Calculated properties

DFT-HSE06 predicts that the (110) surface plane of Sc<sub>2</sub>CoGa (Fm-3m) (4.5 Å film) (remark: not the ground state) has a computed band-gap energy of 0.0 eV.
mBEEF predicts that LaPrAg<sub>2</sub>O<sub>5</sub> (Cm) has a DOS within ~0.4 eV of E<sub>F</sub> of 0.446 states/eV per atom, a spin polarisation near the Fermi level of 52.31 % and a largest local spin magnetic moment μ<sub>spin</sub> of 1.622 Bohr magnetons.
DFT-r2SCAN gives YSc<sub>3</sub>O<sub>6</sub> (Pmn2<sub>1</sub>) a computed band-gap energy of 3.1 eV.
DFT-HSE06 predicts that a (100) surface slab of NiAgZn<sub>4</sub> (about 13 Å thick ({001} on the underlying tetragonal axes), with Li for the outermost Zn) has a DOS within ~0.2 eV of E<sub>F</sub> of 0.302 states/eV per atom.
DFT-r2SCAN predicts that the (100) surface plane of NiTaO<sub>4</sub> (I4<sub>1</sub>md) (9.8 Å film) has a surface energy of 0.9 J m-2.
r2SCAN-L gives a neutral Mg-on-Pd antisite (site 2 of 4) in MgZr2Pd9 (P4/mmm) (24-atom cell) a DOS within ~0.4 eV of E<sub>F</sub> of 0.267 states/eV per atom.
DFT-PBEsol predicts that a neutral Nb-on-Te antisite in LiNbTe2 (P63/mmc) (32-atom cell) (remark: doubtful: the moment doesn't fit the electron count, so bands are partly filled on this k-mesh) has a total spin magnetic moment of the cell of 0.894 Bohr magnetons and a largest local spin magnetic moment μ<sub>spin</sub> of 0.399 Bohr magnetons.
HSE12s predicts that a 2D form of MnS<sub>6</sub>F<sub>2</sub> (C2/m) (1 layer) (remark: not the ground state) has a computed band-gap energy of 2.9 eV.
DFT-HSE06 predicts that the (11-20) surface plane of Mg<sub>2</sub>CoSn (P6<sub>3</sub>/mmc) (8.8 Å film) (remark: doubtful: it includes the strain energy of another functional's geometry) has a surface energy of 1.2 J m-2.
DFT-PBEsol predicts that Ni incorporated on the Co sublattice (NiCo) (16-fold site) in HfCo<sub>5</sub> (F-43m) (1 in 20) has a ΔE<sub>sub</sub> of -0.1 eV.
DFT-HSE06 gives Zn<sub>4</sub>S<sub>3</sub>Te (Amm2) a computed widest DOS gap near the Fermi level E<sub>F</sub> of 1.644 eV and a computed highest occupied to lowest unoccupied eigenvalue gap of 1.644 eV.
DFT-r2SCAN predicts that the (100) surface plane of CoGe (Pnma) (8.0 Å film) (remark: doubtful: the cells may be in different spin or electronic states, so their differences needn't come from the stated change) has a DOS within ~0.2 eV of E<sub>F</sub> of 0.496 states/eV per atom.
r2SCAN+rVV10 predicts that the (100) surface plane of CaNiPN (P4/nmm) (10.9 Å film) has a DOS within ~0.2 eV of E<sub>F</sub> of 0.352 states/eV per atom.
DFT-HSE06 gives MgHfBi (P4/nmm) (remark: doubtful: it includes the strain energy of another functional's geometry) a formation energy from the elements of -0.3 eV atom⁻¹.
PBEsol+DMFT predicts that the (11-20) surface plane of VZrCN (R-3m) (4.6 Å film) has a largest paramagnetic-state d-shell local moment at long times of 0.142 Bohr magnetons, an instantaneous d-shell moment (maximum over sites) of 1.740 Bohr magnetons and a mass enhancement m*/m of 1.124.
r2SCAN+rVV10 predicts that Rh<sub>4</sub>Co (I4/m) (remark: doubtful: it includes the strain energy of another functional's geometry) has a formation energy from the elements of 0.0 eV atom⁻¹.
DFT-HSE06 predicts that a neutral Hf monovacancy (VHf) in HfMoO<sub>4</sub> (Cmmm) (24-atom cell) has a total spin magnetic moment of the cell of 4 Bohr magnetons and a largest local spin magnetic moment μ<sub>spin</sub> of 0.719 Bohr magnetons.
DFT-PBEsol gives a neutral Se monovacancy (VSe) (next to 1 Be) in BeCdHg<sub>6</sub>Se<sub>8</sub> (P-42m) (32-atom cell, from the pure elements) an energy of formation of 1.7 eV.
DFT-PBEsol predicts that neutral interstitial Xe (Xe<sub>i</sub>) in CsGdZnTe<sub>3</sub> (Cmcm) (36-atom cell) has a computed widest DOS gap near the Fermi level E<sub>F</sub> of 0.731 eV and a computed highest occupied to lowest unoccupied eigenvalue gap of 0.731 eV. As measured, undoped CsGdZnTe3 (Cmcm) has a band gap of 2.13 eV (single crystal, single-crystal optical absorption).
optB88-vdW predicts that Ag2CdSiS3Te (Cm) has a m<sub>e</sub>* of 0.15 mₑ.
DFT-r2SCAN predicts that the (100) surface plane of MgHg<sub>2</sub>Zn<sub>2</sub>Se<sub>5</sub> (I-4m2) (6.2 Å film) has a computed direct band gap of 1.486 eV.
DFT (LDA) predicts that VMo (Fd-3m) has a DOS within ~0.4 eV of E<sub>F</sub> of 0.866 states/eV per atom.
DFT-HSE06 predicts that Zr<sub>4</sub>CoNi<sub>3</sub> (Pmm2) has a DOS within ~0.4 eV of E<sub>F</sub> of 0.567 states/eV per atom.
DFT-r2SCAN predicts that Mn incorporated on the Ru sublattice (MnRu) (site 1 of 2) in Ba<sub>4</sub>LaRu<sub>3</sub>O<sub>12</sub> (C2/m) (1 in 6) has a DOS within ~0.4 eV of E<sub>F</sub> of 0.238 states/eV per atom, a spin polarisation near the Fermi level of -61.77 %, a total spin magnetic moment of the cell of 13 Bohr magnetons and a largest local spin magnetic moment μ<sub>spin</sub> of 2.522 Bohr magnetons.